Calculated properties

Calculations on a neutral F vacancy in cubic BaF2 in Fm-3m (24-atom cell, Ba-rich) with PBEsol+D3 (remark: doubtful: it includes the strain energy of another functional's geometry) yield a defect formation energy of 0.89 eV. Calculations on a (100)-oriented alpha-lanthanum dicarbide surface (3.9 Å thick) with r²SCAN+D3(BJ) (remark: doubtful: it includes the strain energy of another functional's geometry) yield a surface energy of 1.17 J/m2. With DFT-PBE, we obtain for t-zirconium dioxide a lattice constant a of 3.623 Å and a lattice constant c of 5.281 Å. Experimentally, it has a = 5.11 Å (tetragonal, face-centred fluorite-type cell). Calculations on monoclinic ordered NbBr<sub>3.5</sub>Cl<sub>0.5</sub> in Cm, No. 8 with vdW-DF-cx yield an energy of mixing from NbCl4 and NbBr4 in the C2/m structure of 6.624 meV/atom. Calculations on monoclinic ordered Cd<sub>0.25</sub>Hg<sub>0.75</sub>Se<sub>0.25</sub>Te<sub>0.75</sub> in Cm, No. 8 with SCAN yield a computed band gap of 0.00 eV. With DFT (LDA), we obtain for the (11-20) surface of ilmenite-type LiAsO3 in R-3 (9.6 Å film) a surface energy of 1.30 J/m2. Calculations on a (010)-oriented orthorhombic In<sub>2</sub>AlAs<sub>2</sub>Sb surface in Imm2, No. 44 (8.6 Å thick) with HSE06@PBE yield an ionization energy of 4.97 eV. Calculations on an Au atom occupying a Cd lattice site in defect chalcopyrite cadmium thioaluminate (1 out of 5) with DFT-PBE yield a computed widest gap near the Fermi level of 2.246 eV and a computed gap between filled and empty levels of 0.144 eV. In the lab, undoped CdAl2S4 (I-4) shows a band gap of 3.82 eV (single crystal, 295 K, transmittance and reflectance).